Task: estimate the RPA@r2SCAN result for B2 ScPd (remark: doubtful: it includes the strain energy of another functional's geometry).
Answer: heat of formation -0.92 eV/atom
Experiment gives it a formation enthalpy of -179 kJ/mol.

Task: estimate the LAK result for ordered Al₀.₅Ga₀.₅N [P-4m2, tetragonal] ((2,2) superlattice).
Answer: atomic volume 11.1 Å³/atom

Task: estimate the r2SCAN meta-GGA result for Ba2HFI2 [P21/m] (2 + 2 superlattice).
Answer: hole effective mass mh* harmonically averaged over directions 1.398 mₑ

Q: What does HSE06 hybrid DFT give for B₂AsP [Pmc2₁, orthorhombic]?
A: The heat of formation is -0.29 eV/atom.